At the HSE06 level, spinel Lu2CdS4 shows a computed direct band gap of 2.15 eV, a mass density of 5.74 g cm⁻³ and an energy relative to the most stable decomposition products of -22 meV per atom. In experiments on it, the band gap is 2.5 eV (powder, 300 K, optical) and the density is 5.85 g/cm³ (spinel). At the r²SCAN+rVV10 level, triclinic As16S17 in P1, No. 1 shows a computed direct band gap of 1.98 eV. According to HSE06, tetragonal Zn2SnSe4 in I-42m, No. 121 has a computed direct band gap of 1.99 eV and a computed band-gap energy (incl. SOC) of 1.87 eV. According to HSE06, tetragonal Ta9O21(PO4) in I-4, No. 82 has a computed direct band gap of 4.45 eV and a computed band-gap energy (incl. SOC) of 4.33 eV. At the HSE06 level, monoclinic AgCdAlTe3 in Cm, No. 8 shows a computed direct band gap of 1.30 eV and a computed band-gap energy (incl. SOC) of 1.17 eV. According to HSE06, BaCu2SnS4 in P3121 has a computed direct band gap of 1.61 eV and a computed band-gap energy (incl. SOC) of 1.60 eV. In the lab, it shows a band gap of 1.96 eV (powder) and a band gap of 1.88 eV (UV-vis diffuse reflectance). At the HSE06 level, X2-yttrium oxyorthosilicate shows a computed direct band gap of 6.58 eV and a computed band-gap energy (incl. SOC) of 6.58 eV. As measured, Y2SiO5 (C2/c) has an optical gap of 6.69 eV (8 K). According to PBE0, columbite magnesium metaniobate has a computed direct band gap of 6.07 eV and a mass density of 5.00 g cm⁻³. When MgNb2O6 (Pbcn) is measured, the optical gap is 4.2 eV (single crystal, 15 K, optical absorption edge) and the density is 4.99 g/cm³ (magnocolumbite). At the HSE06 level, monoclinic gallium sesquitelluride (Ga2Te3) in Cc, No. 9 shows a computed direct band gap of 1.51 eV. At the r²SCAN+U level, orthorhombic vanadium(III) oxyfluoride (VOF) in Pmn2_1, No. 31 shows a computed direct band gap of 0.62 eV. At the HSE06 level, tetragonal Ca3UN4 in I4/mmm, No. 139 shows a computed direct band gap of 2.52 eV, a computed band-gap energy (incl. SOC) of 2.16 eV, a mass density of 5.87 g cm⁻³ and an energy relative to the most stable decomposition products of -90 meV per atom. At the HSE06 level, monoclinic MgCr2Se4 in C2/m, No. 12 shows a computed direct band gap of 1.59 eV and a computed band-gap energy (incl. SOC) of 0.99 eV. According to r2SCAN, ZrSnO4 in P2/c has a computed direct band gap of 4.33 eV. According to HSE06, orthorhombic Zn3MoN4 in Pmn2_1, No. 31 has a computed direct band gap of 3.68 eV, a mass density of 5.93 g cm⁻³ and an energy relative to the most stable decomposition products of -69 meV per atom. According to HSE06, orthorhombic Ag2CdGeS4 in Pna2_1, No. 33 has a computed direct band gap of 2.02 eV, a mass density of 4.71 g cm⁻³ and an energy relative to the most stable decomposition products of -16 meV per atom. As measured, it has a band gap of 2.32 eV (orthorhombic, Pna2_1) and a density of 4.827 g/cm³ (orthorhombic, Pna2_1, X-ray density). According to HSE06, orthorhombic LiCaN in Pnma, No. 62 has a computed direct band gap of 2.40 eV.